Simulation summary

Task: estimate the SevenNet-0 (machine-learned potential) result for HfWN2 [P-6m2].
Answer: VRH shear modulus G 113.5 GPa, isotropic Young's modulus in the Voigt–Reuss–Hill (VRH) scheme 315.4 GPa, elastic stiffness constant C11 628.4 GPa, elastic stiffness constant C12 372.4 GPa, elastic stiffness constant C13 352.3 GPa and elastic stiffness constant C33 933.3 GPa

Task: estimate the SevenNet-l3i5 (machine-learned potential) result for CeHgSn [P63mc, hexagonal].
Answer: VRH shear modulus G 14.70 GPa, isotropic Young's modulus in the Voigt–Reuss–Hill (VRH) scheme 40.30 GPa, elastic stiffness constant C11 83.05 GPa, elastic stiffness constant C12 60.21 GPa, elastic stiffness constant C13 42.53 GPa and elastic stiffness constant C33 48.53 GPa

Q: What does EAM (force field) give for FeCoPtNi [Pmmm, orthorhombic]?
A: The VRH shear modulus G is 51.72 GPa, the isotropic Young's modulus in the Voigt–Reuss–Hill (VRH) scheme is 142.0 GPa, the polycrystalline Poisson's ratio ν (Hill average) is 0.372, the polycrystalline longitudinal sound velocity is 4.416 km/s, the polycrystalline transverse sound velocity is 1.991 km/s and the elastic Debye temperature θD is 294.2 K.

Task: estimate the PET-MAD-S 1.6+D3(BJ) (machine-learned potential) result for AgBiCl4 [C2/m, monoclinic].
Answer: VRH shear modulus G 8.21 GPa, isotropic Young's modulus in the Voigt–Reuss–Hill (VRH) scheme 21.37 GPa and polycrystalline Poisson's ratio ν (Hill average) 0.301

Task: estimate the rigid-ion Morse (force field) result for Ni4TiSiO8 [F-43m].
Answer: VRH shear modulus G 88.20 GPa, isotropic Young's modulus in the Voigt–Reuss–Hill (VRH) scheme 227.4 GPa, elastic stiffness constant C11 269.4 GPa, elastic stiffness constant C12 134.7 GPa, elastic stiffness constant C44 105.6 GPa and polycrystalline Poisson's ratio ν (Hill average) 0.289

Task: estimate the MACE-MPA-0 (machine-learned potential) result for Na2TaNbO6 [Fm-3m].
Answer: VRH shear modulus G 99.46 GPa, isotropic Young's modulus in the Voigt–Reuss–Hill (VRH) scheme 252.5 GPa, elastic stiffness constant C11 393.9 GPa, elastic stiffness constant C12 76.89 GPa, elastic stiffness constant C44 72.14 GPa and polycrystalline Poisson's ratio ν (Hill average) 0.270

Task: estimate the PET-OMat-S (machine-learned potential) result for MnPdCoCu5 [Pmm2].
Answer: VRH shear modulus G 51.49 GPa, isotropic Young's modulus in the Voigt–Reuss–Hill (VRH) scheme 137.5 GPa, polycrystalline Poisson's ratio ν (Hill average) 0.335, polycrystalline longitudinal sound velocity 4.798 km/s, polycrystalline transverse sound velocity 2.392 km/s and elastic Debye temperature θD 345.1 K

Q: What does SevenNet-0 (machine-learned potential) give for Mg3SSeTe [P3m1]?
A: The VRH shear modulus G is 18.09 GPa, the isotropic Young's modulus in the Voigt–Reuss–Hill (VRH) scheme is 47.70 GPa, the elastic stiffness constant C11 is 73.93 GPa, the elastic stiffness constant C12 is 32.41 GPa, the elastic stiffness constant C13 is 26.50 GPa and the elastic stiffness constant C33 is 75.78 GPa.

As measured, Ge (Fd-3m) has a shear modulus of 56.4 GPa (isotropic-solid value), a Young's modulus of 136 GPa (diamond, isotropic polycrystal average), a Poisson's ratio of 0.207 (isotropic average of measured elastic constants), a microindentation hardness of 7.644 GPa and a longitudinal speed of sound of 5400 m/s, or 5.4 km/s.
Task: estimate the GGA-PBE result for germanium (Ge).
Answer: VRH shear modulus G 44.49 GPa, isotropic Young's modulus in the Voigt–Reuss–Hill (VRH) scheme 107.3 GPa, ΔE (vs. P43212 phase) -141.1 meV per atom, polycrystalline Poisson's ratio ν (Hill average) 0.206, HV (empirical estimate) 6.718 GPa and polycrystalline longitudinal sound velocity 4.889 km/s

Task: estimate the GGA-PBE result for BaSrHfTiO6 [F-43m, cubic].
Answer: VRH shear modulus G 97.52 GPa, isotropic Young's modulus in the Voigt–Reuss–Hill (VRH) scheme 243.6 GPa, elastic stiffness constant C11 302.1 GPa, elastic stiffness constant C12 91.70 GPa and elastic stiffness constant C44 92.71 GPa

Task: estimate the r²SCAN+rVV10 result for ordered MgSe0.5S0.5 [P-4m2, tetragonal].
Answer: VRH shear modulus G 19.07 GPa, isotropic Young's modulus in the Voigt–Reuss–Hill (VRH) scheme 51.43 GPa, elastic stiffness constant C11 89.51 GPa, elastic stiffness constant C12 31.56 GPa and elastic stiffness constant C13 49.76 GPa

Task: estimate the PET-OMat-S (machine-learned potential) result for CsCl-type ScCu.
Answer: VRH shear modulus G 36.69 GPa, isotropic Young's modulus in the Voigt–Reuss–Hill (VRH) scheme 96.34 GPa, elastic stiffness constant C11 117.9 GPa, elastic stiffness constant C12 69.85 GPa, elastic stiffness constant C44 48.74 GPa and polycrystalline Poisson's ratio ν (Hill average) 0.313

Task: estimate the GGA-PBE result for NiAg3 [Cmmm].
Answer: VRH shear modulus G 35.08 GPa, isotropic Young's modulus in the Voigt–Reuss–Hill (VRH) scheme 95.07 GPa, polycrystalline Poisson's ratio ν (Hill average) 0.355, polycrystalline longitudinal sound velocity 3.973 km/s, polycrystalline transverse sound velocity 1.883 km/s and elastic Debye temperature θD 250.1 K

Q: What does PET-OMAD-S (machine-learned potential) give for Al3PAs2 [Cm, monoclinic]?
A: The VRH shear modulus G is 37.60 GPa, the isotropic Young's modulus in the Voigt–Reuss–Hill (VRH) scheme is 96.10 GPa, the frequency of the highest optical mode at Γ in the computed cell is 408.9 cm⁻¹, the ΔE vs. Imm2 order is 1.859 meV per atom, the polycrystalline Poisson's ratio ν (Hill average) is 0.278 and the HV (empirical estimate) is 5.678 GPa.

Task: estimate the PET-MAD-S 1.6 (machine-learned potential) result for WTiO4 [Cmmm].
Answer: VRH shear modulus G 88.18 GPa and isotropic Young's modulus in the Voigt–Reuss–Hill (VRH) scheme 235.8 GPa

Task: estimate the GGA-PBE result for InGaAlN3 [P3m1, trigonal].
Answer: VRH shear modulus G 81.32 GPa, isotropic Young's modulus in the Voigt–Reuss–Hill (VRH) scheme 207.7 GPa, elastic stiffness constant C11 282.1 GPa, elastic stiffness constant C12 94.07 GPa and elastic stiffness constant C13 76.59 GPa